DFT results

IrCo7 (#187) (+3% (0001) biaxial strain, out-of-plane dimension fixed) was studied in PET-OMat-S (machine-learned potential), where its elastic strain energy equals 29.15 meV/atom and its average in-plane normal stress (+ tensile, − compressive) equals 12.71 GPa.
Fe5Co4Pd (#123) was studied in DFT (PBE), where its volume equals 12.0 Å³/atom.
ordered Mg0.5Zn0.5O (#166) (under biaxial strain of -2.4% in the (0001) plane) was studied in DFT (PBEsol), where its lattice parameter a equals 2.935 Å, its cell length c equals 14.84 Å, its calculated density equals 5.476 g cm⁻³, its mean nearest-neighbour (NN) spacing equals 2.086 Å, its smallest first-neighbour distance of zinc equals 2.122 Å and its longest Zn–neighbour distance in the first coordination sphere equals 2.122 Å.
corundum-type In2S3 (under biaxial strain of +1.5% in the (11-20) plane) was studied in DFT (PBEsol), where its lattice parameter a equals 6.615 Å, its cell length c equals 17.84 Å, its calculated density equals 4.874 g cm⁻³, its mean nearest-neighbour (NN) spacing equals 2.557 Å, its smallest first-neighbour distance of sulfur equals 2.550 Å and its longest S–neighbour distance in the first coordination sphere equals 2.723 Å. When unstrained In2S3 (I41/amd) is measured, the density is 4.63 g/cm³. When unstrained In2S3 (R-3c) is measured, a = 6.561, c = 17.57 Å (diffraction).
NaLaZr2O6 (#225) was studied in WC (remark: doubtful: it includes the strain energy of another functional's geometry), where its formation energy from the elements equals -3.14 eV/atom.
Within GFN1-xTB (tight binding), 19H-SiC (#156) (under biaxial strain of +2.4% in the (0001) plane) is found to have a hole eff. mass (directional harmonic avg.) of 0.775 m_0. In experiments on unstrained SiC (alpha, wurtzite, P63mc), the hole mass is 1 m_e (300 K).
RbLi6BiO6 (#166) was studied in MACE-MPA-0 (machine-learned potential) (remark: without LO-TO splitting), where its highest Γ-point phonon frequency equals 563 1/cm.
Within SevenNet-0 (machine-learned potential), NbRu2Mn (#225) is found to have a formation energy from the elements of -0.19 eV/atom.
Within DFT (r2SCAN), ZnO (#123) (under biaxial strain of -2% in the (001) plane) (remark: doubtful: the gap is so narrow that the bands may be crossed or inverted) is found to have a calculated direct band gap of 2.780 eV. As measured, unstrained ZnO (adamantine, P63mc) has a band gap of 3.3 eV (300 K).
Within DFT (PBEsol), FeCoNi (Imm2) (+1% uniaxial strain along [010], other dimensions held) is found to have a mean nearest-neighbour (NN) spacing of 2.445 Å, a smallest first-neighbour distance of iron of 2.445 Å and a longest Fe–neighbour distance in the first coordination sphere of 2.494 Å.
ordered Si0.5Ge0.5 (#44) was studied in Tersoff (force field), where its Hill-averaged shear modulus GH equals 55.61 GPa, its Young's modulus E in the Hill approximation equals 137.3 GPa, its ν_VRH equals 0.235, its empirical-model Hv equals 8.397 GPa, its aggregate compressional wave velocity VP equals 6.388 km/s and its transverse elastic wave velocity in the polycrystal equals 3.761 km/s.
wurtzite ZnTe (#186) was studied in DFT (PBE), where its calculated density equals 5.419 g cm⁻³, its mean nearest-neighbour (NN) spacing equals 2.676 Å, its lattice parameter a equals 4.362 Å, its cell length c equals 7.178 Å and its mean distance d_avg of the 4 nearest atoms from the Te site equals 2.678 Å. In the lab, ZnTe (P63mc) shows a = 4.31, c = 7.09 Å (hexagonal high-temperature form, high-temperature form, above 430 C). In the lab, ZnTe (cubic, F-43m) shows a density of 5.72 g/cm³ (298 K).